Computed values

Compound  Symmetry  System  Theory  Result  experiment
Al2AgO3I  Cm, monoclinic  -  DFT (r2SCAN)  volume per atom 16 A^3/atom  -
Zn3PbTe4  P-43m  -  hybrid DFT (HSE06)  formation energy from the elements -0.4 eV/atom  -
PbSiCSn  R3m  -  AM05  calculated E_gap 0.0 eV  -
TeSe2  C2/m, monoclinic  -3% biaxial strain parallel to (100)  r2SCAN+D3(BJ)  total energy per atom referenced to zero strain 16.54 meV atom⁻¹; direction-averaged in-plane stress σ_ip (positive for tension) -2.670 GPa  -
ordered Hf0.5Zr0.5O2  Pmmn, orthorhombic  under +1.5% shear between [010] and [100]  hybrid DFT (HSE06)  calculated smallest direct gap 5.884 eV  -
SiSn  P-6m2  -  DFT (r2SCAN)  calculated smallest direct gap 0.392 eV  -
Ga4As2BiP  I-4, tetragonal  (110) plane strained biaxially by +1.6%, remaining dimensions unchanged  PET-OMat-S (machine-learned potential)  frequency of the lowest Γ-point optical mode (negative values denote imaginary frequencies) 62.05 cm^-1  -
In3Mg  I4/mmm, tetragonal  -  WC  formation energy from the elements -0.1 eV/atom  -
AgNi4Zr  F-43m, cubic  -  DFT (r2SCAN)  electronic DOS in a window of about ±0.2 eV centered on the Fermi energy 0.615 states/eV per atom; direction-averaged Drude plasma frequency 3.674 eV; (ρλ)_avg over directions 12.39 10⁻¹⁶ Ω m²  -
PtCdH6  R-3, rhombohedral  -  DFT-LDA  hole effective mass (harmonic mean over directions) 0.381 mₑ  -
CuRh3  P4/mmm, tetragonal  -  TPSS  electronic DOS in a window of about ±0.2 eV centered on the Fermi energy 1.037 states/eV per atom; avg. Fermi velocity v_F 3.805 10⁵ m/s  -
C54 titanium disilicide  Fddd, orthorhombic  +1.2% [001] uniaxial strain  DFT (r2SCAN)  a-axis lattice constant 4.762 Å; lattice parameter b 8.213 Å; lattice constant c 8.635 Å; ρ_calc 4.093 g/cc; mean nearest-neighbour (NN) spacing 2.549 Å; d_min(Ti–first shell) 2.570 Å  TiSi2 (Fddd): a = 4.8, b = 8.27, c = 8.55 Å (quoted from Rosenkranz and Frommeyer, on the paper's own axes); unstrained TiSi2 (orthorhombic, Fddd): density 4.15 g/cm³ (theoretical density)
W3Nb2Al  P4/mmm, tetragonal  -  TPSS  electronic DOS in a window of about ±0.2 eV centered on the Fermi energy 0.711 states/eV per atom  -
NiAs-type AlP  P63/mmc  -  hybrid DFT (HSE06)  electronic DOS in a window of about ±0.4 eV centered on the Fermi energy 0.115 states/eV per atom  -
Ba2CoSn  R3m  -  DFT (PBEsol)  elastic stiffness coefficient c12 26.49 GPa; elastic stiffness coefficient c13 4.12 GPa; elastic stiffness coefficient c33 16.56 GPa; elastic stiffness coefficient c44 1.85 GPa; maximum site-projected spin moment 0.816 μ_B; VRH Poisson's ratio 0.370  -
V4WSc  F-43m, cubic  -  DFT (PBEsol)  polycrystalline longitudinal sound velocity 4.982 km s⁻¹; v_t (polycrystal) 1.501 km s⁻¹; Debye temperature (elastic) 208.0 K  -